First-principles data

crystal	space group	case	theory	remark	volume [Å3/atom]	experimental value
trigonal Hf3Mo2CrN6	P3m1	under uniaxial strain of -1% in the [11-20] direction	SevenNet-l3i5 (machine-learned potential)	not the ground state	10.8	-
AgInO2	R3m	-	DFT (PBE)	-	14.7	AgInO2 (R-3m): volume 14.63 Å³/atom (diffraction)
trigonal Pt2Al3	P-3m1	-	DFT (PBE)	-	16.3	-
orthorhombic NbTi3Si2Ge2	Pmmm	under an applied pressure of 2.5 GPa	DFT (PBE)	-	15.5	-
CdZn2In2O6	R3m	+1.6% biaxial strain in the (11-20) plane	DFT (PBEsol)	-	13.7	-
tetragonal RuRhAg2	P4/mmm	-	DFT (PBEsol)	-	15.2	-
monoclinic Na6ZnSb2	C2/m	-	DFT-LDA	-	26.0	-
tetragonal Sr2PbSnO6	P4/mmm	-	DFT (PBEsol)	-	14.3	-
Cs2AuGaI6	P4/mmm	-	DFT (PBE)	-	40.7	-
rhombohedral ordered PbSe0.25Te0.75	R3m	-	DFT (PBEsol)	-	41.6	-
monoclinic In2Ga3AlP6	Cm	-	GFN1-xTB (tight binding)	-	23.3	-
hexagonal Mo2ZrN3	P-6m2	-	DFT (PBE)	-	10.7	-
monoclinic CsLaNi4As4	C2/m	-	DFT (PBE)	-	20.0	-
trigonal SrGaAl2Si	P-3m1	-	r2SCAN meta-GGA	-	23.2	-
monoclinic Pt7NiGe4Si4	Pm	-	DFT (PBE)	-	15.8	-
ScPb2TaO6	Amm2	+1% uniaxial strain along [001]	r2SCAN+rVV10	-	13.7	-
monoclinic CdSnO2	Pm	-	PBE+D3(BJ)	-	17.1	-
18R-ZnS	R3m	-	Stillinger-Weber (force field)	-	19.7	ZnS (8-layer polytype, P63mc): volume 19.71 Å³/atom (diffraction)
monoclinic ordered GaAs0.8Sb0.2	Cm	-	PBE+D3	-	24.9	-
tetragonal La2FeAlO6	I4/m	(110) plane strained biaxially by -1.5%	DFT (PBE)	doubtful: the cells may be in different spin or electronic states, so their differences needn't come from the stated change	11.1	-
orthorhombic AlB7N8	Cmm2	-	GFN1-xTB (tight binding)	doubtful: it relaxed to a cell whose proportions differ from the given one's by over 8%	10.3	-
tetragonal ordered Cd0.5Zn0.5O	P-4m2	(100) plane strained biaxially by -0.5%	DFT (PBE)	-	14.5	-
hexagonal WSSe	P-6m2	-	PET-OMAD-S+D3(BJ) (machine-learned potential)	-	17.6	-
tetragonal Sr2HfNbO6	P4/mmm	-	DFT (PBE)	-	13.8	-